TaAuAgLiTe4 (space group P222, No. 16)
functional: PET-OMAD-S (machine-learned potential)
remark: without LO-TO splitting
ω_max(Γ): 359 1/cm

Pb5Pt2 (space group R-3m, No. 166)
functional: DFT-PBEsol
remark: without LO-TO splitting
ω_max(Γ): 112 1/cm

GaNiHf4N2 (space group P-6m2, No. 187)
functional: DFT-r2SCAN
E_form: -1.16 eV/atom

NaCl-type mercuric oxide
functional: AM05
DOS within ~0.2 eV of EF: 0.392 states/eV per atom
mean Fermi velocity ⟨vF⟩: 3.272 10⁵ m/s

NiAs-type magnesium telluride (space group P63/mmc, No. 194), (0001) plane strained biaxially by +3%
functional: PET-OMAD-S (machine-learned potential)
energy relative to the unstrained structure: 13.40 meV per atom
direction-averaged in-plane stress σip (positive for tension): 2.663 GPa

AlPt3Mn2 (space group P4mm, No. 99)
functional: PET-OMat-S (machine-learned potential)
cell volume per atom: 15.2 Å^3/atom

ZrSrN2 (space group I-42d, No. 122)
functional: LAK
calculated lowest direct band-gap energy E_dir: 3.070 eV

C2H8Cl2N4Te2Zn (space group P-1)
functional: rVV10
remark: doubtful
orientationally averaged effective hole mass (harmonic average): 2.538 mₑ

GaInS3 (space group Cmc21, No. 36)
functional: HSE12
calculated Eg: 3.14 eV
lab value: GaInS3 (P61): band gap = 2.73 eV (imaging spectroscopic ellipsometry)

dimorphite (tetraarsenic trisulfide), 1 GPa
functional: rev-vdW-DF2
orientationally averaged effective hole mass (harmonic average): 0.570 mₑ

GaInP2 (space group P3m1, No. 156)
functional: revPBE0
cell volume per atom: 23.2 Å^3/atom

MgK2Br2Cl2 (space group I4/mmm, No. 139)
functional: r2SCAN+SOC
cell volume per atom: 28.9 Å^3/atom

GaPt3Y4 (space group Pmm2, No. 25), (001) plane strained biaxially by -1%
functional: DFT-PBEsol
DOS within ~0.2 eV of EF: 0.698 states/eV per atom
energy relative to the unstrained structure: 1.809 meV per atom
direction-averaged in-plane stress σip (positive for tension): -1.311 GPa

NiMnCsCl6 (space group P312, No. 149)
functional: PBEsol+DMFT
max. long-lived d moment (PM state): 4.019 Bohr magnetons
largest instantaneous d-shell moment m_inst: 4.101 Bohr magnetons

Ag7Cu (space group Fm-3m, No. 225)
functional: EAM (force field)
remark: without LO-TO splitting
ω_max(Γ): 179 1/cm

VZrS2Se2 (space group P-3m1)
functional: rev-vdW-DF2
remark: doubtful: the average over energy may be far from the value at the Fermi level itself, and can even change the other way
DOS within ~0.2 eV of EF: 0.345 states/eV per atom
spin polarization P close to the Fermi level: 52.27 %